Simulation summary

## AlAsO4 (C2)
MACE-MPA-0 (machine-learned potential) results
compression modulus: 17 GPa
experimental value: AlAsO4 (low-quartz type, P3121): bulk modulus 36 GPa (single crystal, single-crystal X-ray diffraction in diamond-anvil cell)

## monoclinic Sn₂Zr₂Se₇Te (Pm)
PET-OMat-S (machine-learned potential) results
remark: doubtful: it includes the strain energy of another functional's geometry
E_form: -0.7 eV atom⁻¹

## Sr2Cu2Al (R-3m)
DFT-PBEsol results
E_form: -0.2 eV atom⁻¹

## cubic lanthanum aluminium oxide, (001)-plane biaxial strain: -2%
SevenNet-0 (machine-learned potential) results
atomic volume: 11 A^3/atom
experimental value: unstrained LaAlO3 (Pm-3m): volume 11.08 Å³/atom (diffraction)

## Sc6RuSe2 (P-62m)
SCAN results
N(E) within ~0.2 eV of EF: 0.919 states/eV per atom

## tetragonal TaWNb₂Si₄Sb₄ (I4mm)
PET-OMat-S (machine-learned potential) results
atomic volume: 18 A^3/atom

## Na2SeCl2Br4 (I4/m)
r2SCAN+D4 results
atomic volume: 27 A^3/atom

## Hf3Zr3GaBi2 (P-62m), +3% biaxial strain in the (11-20) plane
MGGAC results
N(E) within ~0.2 eV of EF: 0.277 states/eV per atom

## Pd3Co (P63/mmc), +1.5% biaxial strain in the (0001) plane, other dimensions held
PBEsol+DMFT results
largest screened d-shell local moment in the paramagnetic phase: 1.901 μ_B
largest instantaneous d-electron local moment: 2.029 μ_B

## tetragonal Hf₂CoIn (P4/mmm), ferromagnetic (100) planes stacked antiferromagnetically
HISS results
N(E) within ~0.4 eV of EF: 0.549 states/eV per atom
largest single-site spin moment (m_max): 1.739 μ_B

## rhombohedral ordered WS₁.₅Se₀.₅ (R3m), R3m-ordered, unlike-pair fraction 15%
GFN1-xTB (tight binding) results
remark: doubtful: it includes the strain energy of another functional's geometry
energy difference ΔE with respect to the R3m arrangement having 20% dissimilar-atom pairs: -9.683 meV/atom

## cubic lithium orthoarsenate (P-43n)
DFT-r2SCAN results
calculated density: 3.249 g/cm3
mean NN distance: 1.831 Å
lattice parameter along the a axis: 5.466 Å
avg. NN distance at the Li site (4 neighbors): 2.043 Å
experimental value: Li3AsO4 (orthorhombic, Pnma): density 3.07 g/cm³

## famatinite-type In₀.₇₅Ga₀.₂₅As
DFT-r2SCAN results
ΘD (elastic): 269.1 K

## tetragonal Rh₄Cu₂In₂BC (I4/mmm), strained +6.75% in shear between [110] and [001]
DFT-HSE06 results
N(E) within ~0.2 eV of EF: 0.183 states/eV per atom
energy relative to the unstrained structure: 6.157 meV/atom
shearing stress: 2.304 GPa

## In3GaP4 (Amm2)
PET-OMat-S (machine-learned potential) results
atomic volume: 25 A^3/atom

## trigonal BeZn₂Se₂Te (P3m1), (10-10)-plane biaxial strain: +1.5%
DFT-PBEsol results
me*: 0.12 m₀